Calculated properties

When Cu2ZrBi2 (space group P-3m1) is calculated with PET-OMAD-S (machine-learned potential), the shear modulus (Hill average) is 17.88 GPa, the Young's modulus (Hill average) is 46.91 GPa, the elastic constant C11 is 112.8 GPa, the elastic constant C12 is 46.61 GPa, the elastic constant C13 is 19.40 GPa and the elastic constant C33 is 39.92 GPa.
We ran PET-OMat-S (machine-learned potential) on Mg2Cd2Se3Te (space group Cm) and found that its bulk modulus is 42 GPa.
When WTiO4 (space group Cmmm) (+2.25% uniaxial strain along [001]) is calculated with GGA-PBE, the volume is 11 Å³/atom.
When ordered Si0.5Ge0.5 (space group Imm2) is calculated with GFN1-xTB (tight binding) (remark: doubtful: the gap is so narrow that the bands may be inverted), the mean electron effective mass is 0.26 m_e.
We ran r²SCAN on TiTaPt2Si4 (space group P2/m) and found that its density of states within about 0.2 eV of the Fermi level is 0.386 states/eV per atom.
We ran GGA-PBEsol on zinc sulphide (space group F-43m) (in the ZnSe lattice) and found that its shear modulus (Hill average) is 31.23 GPa, its Young's modulus (Hill average) is 73.89 GPa, its elastic constant C11 is 68.91 GPa, its elastic constant C12 is 23.78 GPa and its elastic constant C44 is 38.83 GPa. Experiment gives unstrained ZnS (F-43m) a Young's modulus of 74.5 GPa (Cleartran grade). Experiment gives unstrained ZnS (cubic, F-43m) a C11 of 104.62 GPa (single crystal, 298 K, constant E) and a C44 of 46 GPa. Experiment gives unstrained ZnS (sphalerite, F-43m) a C12 of 64.6 GPa (single crystal, 298 K). Experiment gives unstrained ZnS (β, F-43m) a shear modulus of 31.2 GPa.
When YCd4BiO4 (space group P4/mmm) is calculated with r²SCAN, the shear modulus (Hill average) is 28.59 GPa, the Young's modulus (Hill average) is 76.93 GPa, the elastic constant C11 is 124.8 GPa, the elastic constant C12 is 87.06 GPa, the elastic constant C13 is 54.05 GPa and the elastic constant C33 is 115.4 GPa.
We ran r²SCAN on Ag3In (space group P-3m1) ((0001)-plane biaxial strain: +2.4%, cell clamped out of plane) and found that its mean distance to the nearest neighbour is 2.939 Å, its shortest distance from In to its first shell of neighbours is 3.053 Å and its longest distance from In to its first shell of neighbours is 3.100 Å.
When buetschliite (K2CaC2O6) ((0001)-plane biaxial strain: -1%) is calculated with GGA-PBE, the strain normal to the (0001) plane is 1.030 %.
When Mg5HgSe2Te4 (space group P3m1) is calculated with GGA-PBE, the bulk modulus is 37 GPa.
When lithium calcium germanate (space group I-42m) ((001)-plane biaxial strain: -0.5%) is calculated with GGA-PBE, the volume is 11 Å³/atom. In the lab, unstrained Li2CaGeO4 (I-42m) shows a volume of 10.89 Å³/atom (diffraction).
We ran rigid-ion Morse (force field) on nickel(II) oxide (space group R-3m) ((0001)-plane biaxial strain: +1%) and found that its volume is 9 Å³/atom. In experiments on unstrained NiO (Fm-3m), the volume is 9.12 Å³/atom (diffraction).